According to DFT-r2SCAN, SrMgSn2 (space group P4/mmm) has an imaginary part of the interband dielectric function at 0.5 eV of 113, an imaginary part of the interband dielectric function at 0.75 eV of 48, an imaginary part of the interband dielectric function at 1 eV of 24, an imaginary part of the interband dielectric function at 1.25 eV of 17, an imaginary part of the interband dielectric function at 1.5 eV of 14 and an imaginary part of the interband dielectric function at 2 eV of 11. At the r2SCAN + spin-orbit coupling level, α-triphosphorus pentanitride (space group C2/c, No. 15) shows a spin-orbit-induced spin splitting in the valence band of 0.00 meV, a linear-in-k valence-band spin-splitting parameter of 0.00 eV Å, a conduction-band spin splitting of 0.00 meV and a conduction-band spin-splitting coefficient α of 0.00 eV Å. At the r2SCAN+rVV10 level, monoclinic potassium terbium dysprosium sulfide K₂TbDyS₄ (space group P2/m, No. 10) shows a cell volume per atom of 25.5 Å3/atom. At the GW (G0W0@r2SCAN) level, cubic strontium zinc molybdenum oxide Sr₂ZnMoO₆ (space group Fm3̄m, No. 225) shows a calculated direct gap Eg^dir of 3.99 eV, a quasi-particle pole strength at the valence band top of 0.76, a spectral weight of the quasiparticle peak at the CBM of 0.78, a calculated SOC-corrected band gap of 3.71 eV and a calculated minimum vertical band gap in the presence of SOC of 3.99 eV. When Sr2ZnMoO6 (I4/m) is measured, the band gap is 2.7 eV (powder, diffuse reflectance). At the DFT-r2SCAN level, tetragonal Ti-Pt-Ga-Bi compound Ti₂Pt₂GaBi (space group I4̄2d, No. 122) shows an electric field gradient Vzz at Ti of 2.19 ×10²¹ V/m², an electric field gradient asymmetry η at the titanium nucleus of 0.99, a Ti NQCC (absolute value) of 13.1 MHz, a maximum titanium nuclear quadrupole resonance (NQR) frequency of 2.51 MHz, an electric field gradient Vzz at Ga of -1.06 ×10²¹ V/m² and an electric field gradient asymmetry η at the gallium nucleus of 0.00. At the r2SCAN+rVV10 shifted to the HSE06 gap level, monoclinic BrPrS (space group P2₁/c, No. 14) shows a refractive index at 589 nm for light polarized almost perpendicular to the bc plane of 2.23, a refractive index (589 nm, 3° from c) of 2.36 and a nb(589 nm) of 2.39. At the r2SCAN+rVV10 shifted to the HSE06 gap level, orthorhombic BrI₂KSr (space group Cmcm, No. 63) shows a photon energy at which the direct absorption coefficient reaches 1 μm⁻¹ of 5.24 eV, a calculated offset of the absorption onset above the band gap of 0.47 eV, a photon energy at which the direct absorption coefficient reaches 10 μm⁻¹ of 5.50 eV, an α at 589 nm (direct transitions only) of 0.00 per μm and an ideal solar cell efficiency η (thickness L = 0.5 μm, direct absorption) of 0.0 %. According to DFT-r2SCAN, Ca3In2(SeO3)6 (space group R-3c) has a Se–O nearest-neighbor distance of 1.67 Å, an In–O nearest-neighbor distance of 2.15 Å and a Ca–O nearest-neighbor distance of 2.42 Å. According to DFT-r2SCAN, Zn2SiAs3 (space group Imm2) has an average interband contribution to Im(ε) in the 800–2500 nm range of 6.1. At the DFT-r2SCAN level, orthorhombic Al₃Cu₂FeSc₂Zr (space group Amm2, No. 38) shows a cell volume per atom of 16.6 Å3/atom. According to DFT-HSE06, rhombohedral cadmium manganese chloride CdMnCl₄ (space group R3̄m, No. 166) has a largest magnitude of the magnetisation integrated over one Mn-centred atomic sphere of 4.53 μB. At the r2SCAN+U+rVV10 level, trigonal nickel chromium chloride NiCrCl₆ (space group P3̄1m, No. 162) shows a CIE L* of 40, a CIELAB a* of 0.00, a color parameter b* of -9 and a chroma C* of 9. At the DFT-r2SCAN level, orthorhombic barium silver chromium sulfide BaAg₂CrS₄ (space group I222, No. 23) shows a saturation magnetization of 0.12 T. According to DFT-r2SCAN, rhombohedral barium platinum gallium phosphide Ba₂Pt₆GaP (space group R3̄m, No. 166) has a real part of the dielectric constant at a wavelength of 633 nm of 7.0 and a dielectric loss factor ε″ at 633 nm wavelength of 17. According to r2SCAN+rVV10, rhombohedral GeLaSeY (space group R3m, No. 160) has a R at λ = 450 nm of 33 %, a R at λ = 550 nm of 31 %, a R at λ = 633 nm of 34 % and a R at λ = 650 nm of 35 %. At the DFT-r2SCAN level, trigonal barium protactinium oxide BaPa₂O₆ (space group P3̄m1, No. 164) shows a mean Bader atomic volume of barium of 22.9 Å³, a mean Bader atomic volume of protactinium of 15.3 Å³ and a mean Bader atomic volume of oxygen of 13.3 Å³. At the DFT-r2SCAN level, Ag15In4Sb (space group P4/mmm) shows a plasma frequency ωp of 6.71 eV, an rms Fermi velocity ⟨v_F²⟩^(1/2) of 10.5 ×10⁵ m/s, a product of electrical resistivity ρ and carrier mean free path λ of 12.0 ×10⁻¹⁶ Ω m², a lowest plasma frequency ωp of 6.03 eV, a Drude plasma energy (maximum over directions) of 7.03 eV and a ρλ product along the best axis of 11.1 ×10⁻¹⁶ Ω m². According to DFT-r2SCAN, hexagonal titanium vanadium sulfide TiV₄S₈ (space group P6₃/mmc, No. 194) has a paramagnetic Curie–Weiss temperature of -324 K. According to DFT-r2SCAN, tetragonal W-Cr-Ir compound W₂CrIr₉ (space group P4/mmm, No. 123) has a W 5d projected DOS at the Fermi level (states/eV per W atom) of 0.35, a Cr 3d projected DOS at the Fermi level (states/eV per Cr atom) of 1.04 and an Ir 5d projected DOS at the Fermi level (states/eV per Ir atom) of 0.43. According to DFT-r2SCAN, the 193Ir Mössbauer spectrum of orthorhombic Ca-Mg-Ir-Al compound Ca₂MgIr₂Al (space group Ibam, No. 72) has an isomer shift (IS) at the Ir site relative to Ir metal of 1.75 mm/s. According to r2SCAN+rVV10, hexagonal calcium rhodium antimonide Ca₆RhSb₂ (space group P6̄2m, No. 189) has a heat of formation of -0.79 eV per atom. At the r2SCAN+rVV10 level, orthorhombic sodium silver lead chloride NaAgPbCl₄ (space group Imma, No. 74) shows a ΔE(VB1–VB2) of 0.14 eV. At the DFT-r2SCAN level, tetragonal lanthanum rhodium platinum arsenide La₂RhPt₃As₄ (space group P4̄m2, No. 115) shows an imaginary part of the interband dielectric function at 0.5 eV of 48, an imaginary part of the interband dielectric function at 0.75 eV of 46, an imaginary part of the interband dielectric function at 1 eV of 30, an imaginary part of the interband dielectric function at 1.25 eV of 18, an imaginary part of the interband dielectric function at 1.5 eV of 15 and an imaginary part of the interband dielectric function at 2 eV of 17. According to r2SCAN+rVV10, monoclinic CsGePuS₃ (space group P2₁/m, No. 11) has a heat of formation of -1.40 eV per atom.